First-principles data

* Pd4Ag4Ge (I4/mmm): DFT-HSE06 DOS within ~0.2 eV of EF 0.320 states/eV per atom
* ZnHg2CdS4 (Cm), -1.5% [100] uniaxial strain: DFT (LDA) volume 23.1 A^3/atom
* In2Cu2PtPdZr2 (P-4m2): DFT-r2SCAN formation enthalpy -0.60 eV/atom
* Hf5Ti2C7 (R3m): PET-OMat-S+D3(BJ) (machine-learned potential) compression modulus 152 GPa
* AuAg3CsRbAs2 (Cm), cell parameters taken from RbCsAg3AuP2: DFT-r2SCAN nearest-neighbor distance averaged over all atoms 2.707 Å, mean bond length between the As site and its 4 nearest neighbours 2.375 Å
* Zr2AuGa (Pmm2): PET-OMat-S (machine-learned potential) volume 19.5 A^3/atom
* L21 AlCo2Ta: DFT (LDA) DOS within ~0.2 eV of EF 0.988 states/eV per atom, mean magnitude of the group velocity on the Fermi surface 2.231 10⁵ m/s, DOS spin polarization near EF -8.23 %, maximum local spin moment 0.539 μB; vs experiment: ordered moment 0.75 μB (for Co)
* PbSrF6 (R-3): DFT-r2SCAN formation enthalpy -2.91 eV/atom
* SnPb3Te4 (R-3m): DFT-r2SCAN (remark: doubtful) average electron effective mass 0.15 m0
* Hf2Se3Te (Cm), pressurized to 8 GPa: r2SCAN-L DOS within ~0.2 eV of EF 0.111 states/eV per atom
* Li2SiF6 (P-31m): DFT-PBEsol average electron effective mass 0.70 m0
* Rb5Cs3S4 (Pm): DFT-r2SCAN formation enthalpy -1.21 eV/atom
* Ag5MgSr (I-4m2), -0.75% [001] uniaxial strain: PET-OMAD-S (machine-learned potential) min. optical phonon freq. at Γ (imag. as negative) 62.57 cm^-1
* ZnCrNb2 (P4/mmm), cell parameters taken from Nb2MoZn: DFT-r2SCAN min. optical phonon freq. at Γ (imag. as negative) 112.7 cm^-1
* AgY2Mg (P4/mmm): MACE-MPA-0 (machine-learned potential) stiffness matrix element C44 36.32 GPa, Poisson's ratio (Voigt–Reuss–Hill average) 0.278, longitudinal sound speed in the polycrystalline material 4.122 km s⁻¹, polycrystalline shear wave velocity 2.285 km s⁻¹, ΘD (elastic) 256.4 K
* SnPd3 (Pmmn), cell parameters taken from Cu3Sn: DFT-HSE06 computed energy band gap 0.00 eV
* Sr3BaC8 (C2): r2SCAN+D3(BJ)-ATM average electron effective mass 0.54 m0
* LaNiBN (P4/nmm): DFT-HSE06 (remark: doubtful: it includes the strain energy of another functional's geometry) formation enthalpy -0.99 eV/atom
* CsOsF6 (R-3m): MACE-MPA-0 (machine-learned potential) min. optical phonon freq. at Γ (imag. as negative) 33.80 cm^-1
* TiSnSiGeO7 (P1): optB88-vdW computed energy band gap 1.65 eV
* SnZn6Nb (P4/mmm): DFT-HSE06 (remark: doubtful: it includes the strain energy of another functional's geometry) formation enthalpy 0.04 eV/atom
* Cd2AuNi (R3m): DFT-PBEsol (remark: without LO-TO splitting) highest phonon wavenumber at q = 0 (without LO–TO splitting) 232 cm^-1
* Cu2CdSiO3Se (Cm): DFT-r2SCAN DOS within ~0.2 eV of EF 0.132 states/eV per atom
* Pt2Y2Te (P-6m2): DFT-HSE06 computed energy band gap 0.00 eV